Mg0.375Zn0.625SiP2 (space group I-42d), random alloy; r2SCAN; volume 19.6 Å³/atom
hexagonal GaN, Li_{Ga}-Zn_{Ga} complex; HSE06; binding energy (positive if they attract) (Fermi level at mid-gap) -0.57 eV; binding energy (positive if they attract) (Fermi level at the conduction band's bottom) -0.98 eV
hexagonal perovskite Ba5Ta4O15, point defect K_{Ba}, Wyckoff position 1a (0, 0, 0); r2SCAN with HSE06 band edges (remark: further charges may be stable); transition level above valence band (0/-1) 0.83 eV; transition level below conduction band (0/-1) 3.69 eV
BaAgSF (space group P4/nmm), point defect V_{S}, at the allowed chemical potentials that minimize its formation energy; r2SCAN with HSE06 band edges (remark: further charges may be stable); formation energy with Fermi level in mid gap 1.74 eV
orthorhombic Sb2Se3 (space group Pnma); r2SCAN+rVV10; volume 27.8 Å³/atom [measured: volume = 27.09 Å³/atom (diffraction)]
GaAlP2 (space group P-4m2), Mg on Ga's site, in the growth that favours it most; r2SCAN with HSE06 band edges; formation energy with Fermi level at valence band top (charge +1) 2.35 eV; formation energy with Fermi level at valence band top (charge 0) 1.62 eV; formation energy with Fermi level at valence band top (charge -1) 1.69 eV
Ga3AlN4 (space group P-43m), point defect V_{N}; r2SCAN with HSE06 band edges; unpaired electrons (charge +3) 0.00; unpaired electrons (charge +2) 1; unpaired electrons (charge +1) 0.00; unpaired electrons (charge 0) 1; unpaired electrons (charge -1) 0.00
LaAuAl (space group Pnma), (001) surface, ending in La over AuAl; r2SCAN; surface energy 1.24 J/m2
MgPt5As (space group P4/mmm), point defect V_{As}^{0}, under arsenic-rich conditions; r2SCAN; formation energy 3.36 eV
BiSbTe3 (space group P2_1/m), (100) face, outermost layer Te, subsurface SbTe, from the bulk band edges; r2SCAN+rVV10; ionization potential 5.11 eV
KLi4NbO5 (space group P-1), point defect V_{O}, Wyckoff 2i, at 0.42 0.71 0.87 in direct coordinates; r2SCAN with HSE06 band edges; unpaired electrons (charge +2) 0.00; unpaired electrons (charge +1) 1; unpaired electrons (charge 0) 0.00; unpaired electrons (charge -1) 1
Ba2Si (space group Pnma), V on Ba's site, site 4c at 0.15 0.25 0.58, in the growth that favours it most; r2SCAN with HSE06 band edges; formation energy with Fermi level in mid gap 2.29 eV
Ba(NO3)Cl (space group Pnma), (001) face, outermost layer Cl, subsurface Ba, from the bulk band edges; HSE06; ionization potential 7.85 eV
Ba2WO5 (space group Pnma), O vacancy, site 4a at 0 0 0; DD-RSH-CAM (remark: further charges may be stable); zero phonon line (hole capture at charge +1) 4.57 eV; relaxation energy (hole capture at charge +1) 1.41 eV; mean phonon energy (hole capture at charge +1) 67 meV; lower bound on the Huang Rhys factor (hole capture at charge +1) 21.0; classical barrier to nonradiative capture (hole capture at charge +1) 1.77 eV; emission peak if radiative (hole capture at charge +1) 3.16 eV
MgGeTe2 (space group R-3m), point defect Te_{Ge}, at the allowed chemical potentials that minimize its formation energy; r2SCAN+rVV10 with HSE06 band edges (remark: further charges may be stable); formation energy with Fermi level in mid gap 1.16 eV
brannerite-type MgV2O6 (space group C2/m), point defect N_{O}, Wyckoff 4i, at 0.31 0 0.44 in direct coordinates; r2SCAN with HSE06 band edges; unpaired electrons (charge +3) 0.00; unpaired electrons (charge +2) 1; unpaired electrons (charge +1) 0.00; unpaired electrons (charge -1) 0.00
In2AsP (space group P-4m2), O on As's site; HSE06; transition level above valence band (+1/0) 0.88 eV; transition level below conduction band (+1/0) 0.00 eV
Y6GaAl2 (space group Immm), (011) face, outermost layer half a layer of Ga, subsurface YAl; r2SCAN; tensile surface stress averaged over directions 0.9 N/m
BaAg2GeSe4 (space group I222), point defect K_{Ba}, at the allowed chemical potentials that minimize its formation energy; r2SCAN+rVV10 with HSE06 band edges (remark: Its formation energy is below zero at every Fermi level, so either the crystal takes up this defect in bulk, or a competing phase that would limit it isn't listed); formation energy with Fermi level in mid gap -0.86 eV
Ag2SnSeS2 (space group Cmc2_1); r2SCAN+rVV10; volume 25.1 Å³/atom
Cu6SnWSe8 (space group F-43m), interstitial H; r2SCAN with HSE06 band edges; transition level above valence band (+1/-1) 0.91 eV; transition level below conduction band (+1/-1) 0.14 eV
AgTiO(AsO4) (space group C2/c), (110) face, outermost layer O, subsurface AgOAs, from the bulk band edges; r2SCAN; electron affinity 4.94 eV
montroydite (HgO) (space group Pnma), (010) face, outermost layer HgO, subsurface HgO, from the bulk band edges; HSE06; ionization potential 6.31 eV
zinc-blende GaAs, point defect Fe_{i}; DD-RSH-CAM (remark: further charges may be stable); zero phonon line (hole capture at charge +1) 1.09 eV; relaxation energy (hole capture at charge +1) 0.20 eV; mean phonon energy (hole capture at charge +1) 27 meV; lower bound on the Huang Rhys factor (hole capture at charge +1) 7.5; classical barrier to nonradiative capture (hole capture at charge +1) 0.99 eV; emission peak if radiative (hole capture at charge +1) 0.89 eV